First-principles data

1. Be$_{4}$Se$_{3}$S (space group P-43m, no. 215), O$_\text{i}^{0}$ center, 64 atoms per supercell: r2SCAN theoretical widest gap near the Fermi level 2.722 eV, theoretical gap between filled and empty levels 2.722 eV
2. Ga2SeS (space group P63mc), Cl substituting for S, under -1.5% of biaxial strain in the (0001) plane, 12.5% Cl: optB88-vdW (remark: doubtful: the moment doesn't fit the electron count, so bands are partly filled on this k-mesh) theoretical widest gap near the Fermi level 0.827 eV, theoretical gap between filled and empty levels 0.000 eV
3. InGaSb2 (space group P1): r2SCAN theoretical widest gap near the Fermi level 0.205 eV, theoretical gap between filled and empty levels 0.205 eV; vs experiment: Ga0.5In0.5Sb (alloy, F-43m): band gap = 0.34 eV
4. Ge$_{3}$Si$_{3}$N$_{8}$ (space group P-6, no. 174), V$_\text{N}^{0}$ center (next to 3 Ge), 28 atoms per supercell: HSE06 theoretical widest gap near the Fermi level 2.107 eV, theoretical gap between filled and empty levels 0.476 eV, net spin moment of the cell 1 μB, largest spin moment on one atom 0.139 μB
5. bütschliite CaK$_{2}$C$_{2}$O$_{6}$: LDA theoretical widest gap near the Fermi level 4.221 eV, theoretical gap between filled and empty levels 4.221 eV
6. Föppl-structure dilithium peroxide, Li$_\text{i}^{0}$ center, 32 atoms per supercell: r2SCANh (remark: doubtful) theoretical widest gap near the Fermi level 2.715 eV; vs experiment: undoped LiO (P63/mmc): optical gap = 3.0 eV (powder, 295 K, UV/Vis diffuse reflectance)
7. CdPb$_{3}$Se$_{2}$Te$_{2}$ (space group R-3m, no. 166), Se$_\text{Pb}^{0}$ center (next to 6 Se), 32 atoms per supercell: PBE0@PBE theoretical widest gap near the Fermi level 1.288 eV, theoretical gap between filled and empty levels 1.288 eV
8. tausonite (strontium titanium oxide), V$_\text{O}^{0}$ center, 40 atoms per supercell: PBEsol theoretical widest gap near the Fermi level 2.047 eV, theoretical gap between filled and empty levels 0.000 eV; vs experiment: undoped SrTiO3 (cubic perovskite, Pm-3m): band gap = 3.3 eV (indirect, approximate)
9. orthorhombic NaH$_{2}$N: PBE+D3(BJ) theoretical widest gap near the Fermi level 1.983 eV, theoretical gap between filled and empty levels 1.983 eV
10. In$_{3}$ScN$_{4}$ (space group Pm, no. 6), C$_\text{N}$ center (site 3 of 4), 25% C doping: r2SCAN theoretical widest gap near the Fermi level 0.553 eV, theoretical gap between filled and empty levels 0.000 eV
11. Zn$_{3}$BeS$_{4}$ (space group P3m1, no. 156), Cl$_\text{S}$ center (site 2 of 4), 1-in-16 replacement: PBEsol (remark: doubtful: the cell, or its vacuum, may be too small for this result) theoretical widest gap near the Fermi level 1.585 eV
12. alpha-AlF3 (space group R-3c), Ni substituting for Al, 1 in 8: TPSS theoretical widest gap near the Fermi level 5.299 eV, theoretical gap between filled and empty levels 0.000 eV; vs experiment: undoped AlF3 (R-3c): band gap = 11.0 eV (approximate value)
13. SnSr$_{2}$S$_{4}$ (space group Ama2, no. 40), Pb$_\text{Sn}$ center, 1-in-4 replacement: PBEsol theoretical widest gap near the Fermi level 1.735 eV, theoretical gap between filled and empty levels 1.735 eV
14. CrCaF$_{4}$ (space group I4/mcm, no. 140): HSEsol theoretical widest gap near the Fermi level 4.400 eV, theoretical gap between filled and empty levels 4.400 eV, largest spin moment on one atom 3.721 μB
15. rhombohedral In2AlGaO6 (space group R3): HSE06@PBE theoretical widest gap near the Fermi level 3.383 eV, theoretical gap between filled and empty levels 3.383 eV
16. In$_{2}$SeS (space group P6$_{3}$mc, no. 186), Ga$_\text{In}$ center (next to 1 In and 3 Se), 1-in-16 replacement: PBE0@PBE theoretical widest gap near the Fermi level 1.955 eV, theoretical gap between filled and empty levels 1.955 eV